LC-ωPBE run on wurtzite CdS in P63mc, +1% uniaxial strain along [0001] finished: calculated E_gap = 7.02 eV [lab value: unstrained CdS (hexagonal, P63mc): band gap = 2.42 eV]
HISS run on cubic perovskite SrFeO3 in Pm-3m, +3% uniaxial strain along [001] finished: calculated E_gap = 0.00 eV [lab value: SrFeO3 (Pm-3m): band gap = 0.0 eV (film, ellipsometry)]
PBEsol run on tetragonal Hf4 N4 Sc1 in I4/m finished: elastic tensor component C33 = 506.6 GPa, elastic tensor component C44 = 127.2 GPa, polycrystalline Poisson's ratio ν (Hill average) = 0.238, isotropic aggregate V_P = 5.895 km/s, aggregate shear-wave velocity V_S = 3.458 km/s, Debye temperature Θ_D from the average sound velocity = 489.6 K
HSE06+D3 run on GaPSe4 in P-42c, at 1 GPa finished: lowest zone-center optical phonon frequency (negative if imaginary) = 43.96 cm⁻¹
HSE12s run on rhombohedral C2 Hf1 Mo1 in R3m finished: density of states within about 0.2 eV of the Fermi energy = 0.056 states/eV per atom
SOGGA run on monoclinic O7 Sc2 V2 in C2/m finished: largest atomic spin magnetic moment = 0.959 μ_B
r2SCAN run on full-Heusler FeCo2Sn finished: lowest zone-center optical phonon frequency (negative if imaginary) = 182.2 cm⁻¹
r2SCAN+SOC run on Ag5In in P-6m2 finished: calculated E_gap = 0.00 eV
PBEsol run on cubic Al1 Ba1 Rh1 Zr1 in F-43m finished: formation energy = 0.05 eV per atom
GW (G0W0@PBEsol) run on rhombohedral S2 Se1 Te2 Zn5 in R3m, +1.5% uniaxial strain along [1-100], other dimensions held finished: calculated E_gap = 1.14 eV
r2SCAN run on rhombohedral Ba1 In4 O9 Sr2 in R32 finished: calculated lowest direct bandgap = 2.168 eV
LDA run on chalcopyrite CuGaSe2 in I-42d finished: average volume per atom = 21.0 A^3/atom [lab value: volume = 21.76 Å³/atom (293 K, diffraction)]
MACE-MPA-0 (machine-learned potential) run on tetragonal Ag1 B1 Ge1 O4 in I-4 finished: bulk modulus B_0 = 109 GPa
PBEsol run on orthorhombic Al1 As3 Ga3 P1 in Pmm2 finished: formation energy = -0.37 eV per atom
r2SCAN+D3(BJ)-ATM run on monoclinic F14 Nb1 Sr2 Ta1 in Pm finished: average volume per atom = 13.0 A^3/atom
PBEsol run on BaCaN4 in C2, -1% biaxial strain in the (001) plane finished: average volume per atom = 14.9 A^3/atom
r2SCAN run on monoclinic K1 O6 Rb1 in C2/m finished: lowest zone-center optical phonon frequency (negative if imaginary) = 45.50 cm⁻¹
PBEsol run on tetragonal Mg4 O1 Sb2 in I4/mmm finished: formation energy = -1.02 eV per atom
PBEsol run on TaMo2N3 in R32 finished: bulk modulus B_0 = 371 GPa
r2SCAN run on tetragonal Heusler Rh2CoSb finished: density of states within about 0.2 eV of the Fermi energy = 0.307 states/eV per atom, average v_F = 6.403 10⁵ m/s, spin polarisation in the vicinity of the Fermi level = 5.52 %, largest atomic spin magnetic moment = 1.969 μ_B [lab value: ordered moment = 2.24 μB (tetragonal D022 Heusler, single crystal, for Co, 10 K, single-crystal neutron diffraction)]
HSE06 run on tetragonal Al1 Cu2 Ga1 S4 in I-4 finished: ρ = 3.884 g/cm^3, average nearest-neighbor distance ⟨d_NN⟩ = 2.284 angstrom, unit-cell edge length a = 5.354 angstrom, c = 10.50 angstrom, average bond length from S to its 4 closest atoms = 2.304 angstrom
PBEsol run on monoclinic Cd3 Pb1 Te4 in Cm (remark: doubtful) finished: mean high-frequency relative permittivity = 11.04, n_avg (long-wavelength limit, mean over directions) = 3.322
PET-OMAD-S (machine-learned potential) run on tetragonal Bi1 H1 Na2 in I4mm finished: average volume per atom = 26.8 A^3/atom
PET-OMAD-S (machine-learned potential) run on HfTeH2 in R3m finished: average volume per atom = 13.2 A^3/atom